Crystal  Symmetry  System  Functional  Remark  Result  experiment
RbCuBr₃  Pm-3m, no. 221  -  r2SCAN+rVV10  -  heat of formation -1.06 eV/atom  -
Zr₅Ge₃C  P6₃/mcm, no. 193  -  GGA-PBE  -  mean atomic volume 17.9 A^3/atom  -
K3ZnP2H  Cm  -  r²SCAN  -  net magnetic moment μ 0.00 Bohr magnetons per atom  -
HfTeO5  P-1  -  HSE06  -  theoretical VBM–CBM gap 4.42 eV  -
LuMnAl  P4₁22, no. 91  -  r²SCAN  -  D_calc 7.60 g/cm^3; E_hull (compound itself excluded from the hull) -17 meV/atom; cohesive energy 4.11 eV/atom; density of states at the Fermi energy 0.88 per eV per atom  -
K2Mn3S4  Ibam  transition: Néel  PBE+U linear response  -  θCW (linear response) -1177 K; magnon band width W_mag (linear-response method) 94 meV; spin-wave velocity vsw from linear-response theory 13.6 km/s  -
YScCu₂In  P4₂/mnm, no. 136  -  r²SCAN  -  net magnetic moment μ 0.00 Bohr magnetons per atom  -
KCuCoS2  Cccm  -  r²SCAN  -  net magnetic moment μ 0.00 Bohr magnetons per atom  -
tetragonal CrB  I41/amd  -  r²SCAN  -  largest site-resolved magnetic moment 0.45 μ_B; magnetization 0.00 T; absolute DOS spin polarization at EF 0.0 %; min(E_non-FM) − EFM -1.9 meV per magnetic atom  -
KAlSiS₄  I222, no. 23  -  PBE0  -  electronic band gap at the PBE0 level 5.42 eV  -
ordered Mg₀.₅Zn₀.₅TiO₃  R3, no. 146  -  r²SCAN  the crystal is unstable  energy released on reacting with solid Si 3.03 eV per Si atom  -
MgTi₁₀H₈  Immm, no. 71  -  GGA-PBE  -  D_calc 4.18 g/cm^3; E_hull (compound itself excluded from the hull) 63 meV/atom; cohesive energy 4.06 eV/atom; density of states at the Fermi energy 0.89 per eV per atom  -
AgF₂  I4/mcm, no. 140  -  r²SCAN  -  ε_elec from r2SCAN 5.48  -
HfBe  Pm-3m  -  r²SCAN  -  shear modulus μ 75 GPa; Young's modulus E 188 GPa  -
KRh4O8  I4/m  -  GGA-PBE  -  mean atomic volume 12.2 A^3/atom  -
K2PdP2  Cmcm  -  r²SCAN  -  mean atomic volume 24.6 A^3/atom  volume = 26.05 Å³/atom (diffraction)